Simulation summary

Al2Ga4P3Sb3 [Pm] by GGA-PBEsol (remark: without LO-TO splitting) → highest Γ-point phonon frequency 401 cm⁻¹
PdCoSi4 [P4/mmm], +0.75% biaxial strain in the (001) plane by PET-OMAD-S (machine-learned potential) (remark: without LO-TO splitting) → highest Γ-point phonon frequency 386 cm⁻¹
ZnMgSe2 [P-4m2], biaxially strained by +1% in the (100) plane by PET-MAD-S 1.6 (machine-learned potential) (remark: without LO-TO splitting) → highest Γ-point phonon frequency 304 cm⁻¹
Ga2SeS, ultrathin sheet, -1% in-plane biaxial strain by PET-OMat-S (machine-learned potential) (remark: without LO-TO splitting) → highest Γ-point phonon frequency 327 cm⁻¹
VTlCGe [R3m] by PET-OMat-S (machine-learned potential) (remark: without LO-TO splitting) → highest Γ-point phonon frequency 776 cm⁻¹
Na4MgTe2Cl2 [I4/mmm], -1.5% uniaxial strain along [110] by GGA-PBE (remark: without LO-TO splitting) → highest Γ-point phonon frequency 282 cm⁻¹
Sn2GeSi [Pmm2], biaxially strained by -2% in the (001) plane by LDA (remark: without LO-TO splitting) → highest Γ-point phonon frequency 354 cm⁻¹
aluminum nitride, +2.4% strain along [11-20], no Poisson relaxation by GGA-PBEsol (remark: without LO-TO splitting) → highest Γ-point phonon frequency 699 cm⁻¹ [experimental value: AlN (F-43m): highest zone-centre phonon = 646 cm⁻¹ (film, infrared spectroscopic ellipsometry)]
SrTiO3 [P4mm] by GGA-PBE (remark: without LO-TO splitting) → highest Γ-point phonon frequency 549 cm⁻¹ [experimental value: SrTiO3 (cubic perovskite, Pm-3m): highest zone-centre phonon = 546.1 cm⁻¹ (single crystal, 300 K, FTIR reflectivity)]
Al2YLaO6 [R32] by LAK (remark: without LO-TO splitting) → highest Γ-point phonon frequency 762 cm⁻¹
TaN [Fm-3m], on the lattice of CrN by GGA-PBE (remark: without LO-TO splitting) → highest Γ-point phonon frequency 624 cm⁻¹
Hf2Ag [I4/mmm], at 3 GPa by GGA-PBEsol (remark: without LO-TO splitting) → highest Γ-point phonon frequency 166 cm⁻¹
WNbS4, ultrathin sheet, +1.5% in-plane biaxial strain by PET-OMat-S (machine-learned potential) (remark: without LO-TO splitting) → highest Γ-point phonon frequency 399 cm⁻¹
silver chromium disulfide [R3m], biaxially strained by -2% in the (0001) plane by GGA-PBEsol (remark: without LO-TO splitting) → highest Γ-point phonon frequency 385 cm⁻¹
CoMnV2As2 [R3m], biaxially strained by -1.5% in the (11-20) plane by GGA-PBE (remark: without LO-TO splitting) → highest Γ-point phonon frequency 342 cm⁻¹
Al4SbPAs2 [Pm], under uniaxial strain of +1.5% in the [001] direction by GGA-PBE (remark: without LO-TO splitting) → highest Γ-point phonon frequency 386 cm⁻¹
IrNiSi [F-43m] by MACE-MPA-0 (machine-learned potential) (remark: without LO-TO splitting) → highest Γ-point phonon frequency 230 cm⁻¹
MnCrTi2O6 [R3] by PET-OMat-S (machine-learned potential) (remark: not the ground state; without LO-TO splitting) → highest Γ-point phonon frequency 649 cm⁻¹
Ga2AlP2Sb [P3m1] by GGA-PBE (remark: without LO-TO splitting) → highest Γ-point phonon frequency 409 cm⁻¹
Al3InAs4 [P-43m], +2.25% strain along [001], no Poisson relaxation by GGA-PBE (remark: without LO-TO splitting) → highest Γ-point phonon frequency 346 cm⁻¹
MgAl2 [Fd-3m], +0.75% biaxial strain in the (001) plane by MEAM (force field) (remark: without LO-TO splitting) → highest Γ-point phonon frequency 408 cm⁻¹
Ru2TaTi [P4/mmm] by r²SCAN (remark: without LO-TO splitting) → highest Γ-point phonon frequency 277 cm⁻¹
Ta2LiKO6 [R32] by SevenNet-l3i5 (machine-learned potential) (remark: without LO-TO splitting) → highest Γ-point phonon frequency 900 cm⁻¹
hafnium oxide [P4_2/nmc], biaxially strained by +1% in the (001) plane by GGA-PBEsol (remark: without LO-TO splitting) → highest Γ-point phonon frequency 657 cm⁻¹ [experimental value: unstrained HfO2 (P21/c): highest zone-centre phonon = 773 cm⁻¹ (Raman scattering)]
ZrGeSi2O8 [Pm] by rigid-ion Morse (force field) (remark: without LO-TO splitting) → highest Γ-point phonon frequency 990 cm⁻¹
GaInN2 [P3m1] by PET-OMat-S (machine-learned potential) (remark: without LO-TO splitting) → highest Γ-point phonon frequency 621 cm⁻¹
VHf4N3 [P6_3/mmc] by PET-OMat-S (machine-learned potential) (remark: without LO-TO splitting) → highest Γ-point phonon frequency 516 cm⁻¹
NiPt2Co [Pmmm] by EAM (force field) (remark: without LO-TO splitting) → highest Γ-point phonon frequency 245 cm⁻¹
PbFCl [P63/mmc], +0.5% uniaxial strain along [0001] by GGA-PBE (remark: without LO-TO splitting) → highest Γ-point phonon frequency 237 cm⁻¹
tungsten dioxide [P6_3/mmc] by rev-vdW-DF2 (remark: without LO-TO splitting) → highest Γ-point phonon frequency 709 cm⁻¹
Cu2Sc [I4/mmm], biaxially strained by +1.6% in the (001) plane by r²SCAN (remark: without LO-TO splitting) → highest Γ-point phonon frequency 266 cm⁻¹
CrGeO4 [Cmmm] by SevenNet-l3i5 (machine-learned potential) (remark: without LO-TO splitting) → highest Γ-point phonon frequency 717 cm⁻¹